First-principles data

hexagonal Al$_{2}$CO (aluminum monoxycarbide) (P-6m2, #187), (11-20) surface, 8.6 Å thick by r2SCAN+rVV10 (remark: doubtful: it includes the strain energy of another functional's geometry) => E$_{surf}$ 1.6 J/m^2
3R-copper indium oxide (11-20), 5.0 Å thick by PBE => ⟨d$_{NN}$⟩ 1.902 Å, separation of the film's two opposite outermost atomic planes 3.311 Å, minimum nearest-neighbour distance 1.809 Å
cubic In$_{4}$CdZnO$_{8}$ (F-43m, #216) by LDA (remark: doubtful) => directionally averaged hole effective mass (harmonic mean) 1.634 m_0
monoclinic Ni$_{4}$Co (0 0 1) (C2/m, #12), 15.7 Å thick by PBEsol => E$_{surf}$ 2.7 J/m^2
TaNbP2 (Cm) by PET-OMat-S (machine-learned potential) => formation energy from the elements -1.0 eV atom⁻¹
monoclinic AgMo (0 1 0) (P2$_{1}$/m, #11), 8.2 Å thick by PBEsol => near-Fermi-level density of states (DOS, window half-width ≈ 0.2 eV) 0.606 states/eV per atom
tetragonal GaMnNi$_{2}$ (1 0 0) (I4/mmm, #139), 7.6 Å thick by PBE => magnetization M 1.1 μ_B/atom
monoclinic ScBSO$_{2}$ (Cc, #9) by PBE => mass density 3.137 g/cc, ⟨d$_{NN}$⟩ 1.616 Å, lattice parameter a 8.784 Å, lattice constant b 5.177 Å, cell length c 6.943 Å, ∠(a, c) of the conventional cell 126.5 degrees
fergusonite YNbO4 (C2/c), (010) surface, 16.4 Å film by PBEsol => ionization potential 7.1 eV
trigonal Li$_{2}$HfF$_{6}$ (lithium hexafluorohafnate) (P-31m, #162) by PBE => atomic volume 11 Å3/atom [experimental value: volume = 11.06 Å³/atom (293 K, diffraction)]
trigonal Ti$_{3}$CN$_{2}$ (P-3m1, #164), neutral vacancy on the Ti sublattice (next to 3 C and 3 N), relative to the pure elements, supercell of 24 atoms by PET-OMAD-S (machine-learned potential) => E$_{form}$ 5.9 eV
tetragonal Cu$_{4}$KS$_{3}$ (P4/mmm, #123) by vdW-DF-cx (remark: doubtful) => near-Fermi-level density of states (DOS, window half-width ≈ 0.4 eV) 0.391 states/eV per atom
tetragonal CdMgS$_{2}$ (P4/mmm, #123) by r2SCAN => lattice parameter a 3.782 Å, cell length c 5.354 Å
In2GaAlAs4 (R3m), neutral V_As (next to 1 Ga and 3 In), 32-atom cell by HSE06 (remark: doubtful) => net μ$_{spin}$ per cell 0.498 Bohr magnetons, maximum local spin moment 0.058 Bohr magnetons
AsCl6KRb2 (Fm-3m, no. 225) by PBEsol+D3(BJ) => atomic volume 29 Å3/atom
tetragonal Na$_{3}$VO$_{4}$ (trisodium vanadate) (I-42m, #121) by PBEsol => atomic volume 15 Å3/atom
Pb4HfZr3S12 (Pm) by PET-OMAD-S+D3(BJ) (machine-learned potential) => Voigt–Reuss–Hill shear modulus 28.56 GPa, VRH Young's modulus 69.42 GPa, maximum phonon frequency at Γ (simulation cell) 342.8 cm⁻¹, ΔH$_{mix}$ relative to PbZrS$_{3}$ (Pnma) and PbHfS$_{3}$ (Pnma) 0.035 meV/atom, VRH Poisson's ratio 0.215, polycrystalline P-wave velocity 3.489 km s⁻¹
orthorhombic Sb$_{2}$Se$_{3}$ (antimony triselenide) (Pnma, #62), nanosheet, 1 monolayer by PBE+D3(BJ) (remark: doubtful) => effective mass of electrons 0.14 m_0
triclinic Ge$_{11}$Si (P1, #1), neutral vacancy on the Ge sublattice (site 3 of 11), silicon-rich, 24 atoms/cell by optB88-vdW => E$_{form}$ 2.5 eV
cubic Y$_{4}$Ge$_{3}$ (I-43d, #220), As-on-Ge substitution, As doping level: 16.7% by optB86b-vdW => near-Fermi-level density of states (DOS, window half-width ≈ 0.4 eV) 0.621 states/eV per atom
NiSi2 (Fm-3m), neutral Si-on-Ni antisite, 24-atom cell, Ni-rich by AM05 (remark: doubtful: it includes the strain energy of another functional's geometry) => E$_{form}$ 3.6 eV
trigonal Zr$_{2}$HfCN$_{2}$ (10-10) (P-3m1, #164), 5.6 Å thick by PBE => near-Fermi-level density of states (DOS, window half-width ≈ 0.2 eV) 0.562 states/eV per atom
hexagonal TaSiC$_{2}$ (P6$_{3}$mc, #186), Al-on-Si substitution, site fraction 1/8 by LDA (remark: doubtful: it includes the strain energy of another functional's geometry) => energy of substitution -0.2 eV
TiSi, (100) film, about 11 Å thick, with Nb for the outermost Ti by PBEsol => ⟨d$_{NN}$⟩ 2.613 Å, z$_{max}$ − z$_{min}$ of the atomic positions 9.102 Å, substituent–host nearest-neighbor distance in the film 2.596 Å
gamma-tellurium dioxide (0 1 0), 10.2 Å thick by MS2 => E$_{vac}$ − E$_{CBM}$ 3.0 eV
alpha-ZrSi (Pnma), neutral C interstitial, 32-atom cell, Zr-rich by PBE => E$_{form}$ 1.7 eV
α-aluminum (0 0 1), 10.0 Å thick by MS2 (remark: doubtful: it includes the strain energy of another functional's geometry) => E$_{surf}$ 1.1 J/m^2 [experimental value: Al (Fm-3m): mean surface energy = 0.98 J/m²]
monoclinic SnZrSe$_{4}$ (P2/m, #10), I-on-Se substitution (next to 2 Sn and 1 Zr), site fraction 1/16 by PBE => near-Fermi-level density of states (DOS, window half-width ≈ 0.4 eV) 0.207 states/eV per atom
CrB-type CaSi (Cmcm), (001) surface, 13.5 Å film by LDA => work function 3.5 eV
orthorhombic Ti$_{2}$HfN$_{3}$ (Immm, #71) by LDA => near-Fermi-level density of states (DOS, window half-width ≈ 0.4 eV) 0.417 states/eV per atom
monoclinic Bi$_{2}$Sb$_{4}$Se$_{3}$Te$_{6}$ (C2/m, #12) by PBE+D3(BJ) => average interlayer spacing 9.829 Å
m-hafnia, P-on-O substitution (3-fold site), site fraction 1/16 by optB86b-vdW => net μ$_{spin}$ per cell 1 Bohr magnetons, maximum local spin moment 0.306 Bohr magnetons